Computed values

When rhombohedral Li₃Ca₂N₂ (lithium calcium nitride) (R-3m) is calculated with r2SCAN, the mean atomic volume is 16.4 Å³ per atom. We ran PBEsol on SrLa2B15H2 (I4/mmm) and found that its mean atomic volume is 10.2 Å³ per atom. We ran r2SCAN+U on trigonal Mg₄VO₅ (magnesium vanadium oxide) (P-3m1) and found that its mean atomic volume is 9.5 Å³ per atom. When orthorhombic Ag-Zn compound AgZn₃ (Pmmn) is calculated with r2SCAN, the mean atomic volume is 14.8 Å³ per atom. We ran r2SCAN+rVV10 on orthorhombic BaGe₂PN₅ (Pna2₁) and found that its mean atomic volume is 13.2 Å³ per atom. When orthorhombic ScReB₄ (scandium rhenium boride) (Pbam) is calculated with r2SCAN, the mean atomic volume is 9.7 Å³ per atom. We ran r2SCAN on tetragonal Sc₆Ir₁₂Ga₂Al₃Sn (P4/mmm) and found that its mean atomic volume is 15.2 Å³ per atom. We ran r2SCAN+rVV10 on orthorhombic Zn₄Sb₂Te₃ (P2₁2₁2) and found that its mean atomic volume is 29.6 Å³ per atom. When trigonal Mg₂As₂Te₂Se₃ (P-3m1) is calculated with r2SCAN+rVV10, the mean atomic volume is 24.1 Å³ per atom. We ran r2SCAN on monoclinic TcOsGa₂AlGe (C2) and found that its mean atomic volume is 14.1 Å³ per atom. We ran r2SCAN on orthorhombic Gd₂WO₆ (gadolinium tungsten oxide) (P2₁2₁2₁) and found that its mean atomic volume is 13.4 Å³ per atom. When orthorhombic Ba₃GeTe₅ (Pnma) is calculated with r2SCAN+rVV10, the mean atomic volume is 37.6 Å³ per atom. We ran HSE06+D3 on rhombohedral SnGe₄Te₅ (R3m) and found that its mean atomic volume is 28.3 Å³ per atom. When monoclinic CaV₂O₆ (calcium vanadium oxide) (C2/m) is calculated with r2SCAN, the mean atomic volume is 12.3 Å³ per atom. When monoclinic BiSc₃Se₆ (bismuth scandium selenide) (C2/m) is calculated with HSE06, the mean atomic volume is 26.6 Å³ per atom. We ran r2SCAN on wurtzite AlN (P6₃mc) and found that its mean atomic volume is 10.4 Å³ per atom. As measured, it has a volume of 10.43 Å³/atom (diffraction). We ran PBEsol on antifluorite Be2B (Fm-3m) and found that its mean atomic volume is 7.9 Å³ per atom. Measurements on Be2B (Fm-3m) find a volume of 8.49 Å³/atom (diffraction). When cubic Ti-Ru-Ir-Al compound TiRuIrAl (F-43m) is calculated with r2SCAN, the mean atomic volume is 13.9 Å³ per atom. When cubic Mn-Be compound MnBe₂ (Fd-3m) is calculated with r2SCAN, the mean atomic volume is 9.4 Å³ per atom. We ran r2SCAN+rVV10 on trigonal KLiZn₂As₂ (potassium lithium zinc arsenide) (P-3m1) and found that its mean atomic volume is 20.6 Å³ per atom. We ran r2SCAN on PtAuInBi (P3m1) and found that its mean atomic volume is 22.9 Å³ per atom. We ran r2SCAN+rVV10 on rhombohedral Na₃Sc₄NbO₆N₂ (R-3m) and found that its mean atomic volume is 11.3 Å³ per atom. We ran r2SCAN on K2NiF4-type Ba₂SnO₄ and found that its mean atomic volume is 16.4 Å³ per atom. Experimentally, it has a volume of 16.17 Å³/atom (diffraction). We ran optB86b-vdW on orthorhombic K₂N (potassium nitride) (Fmmm) and found that its mean atomic volume is 39.5 Å³ per atom.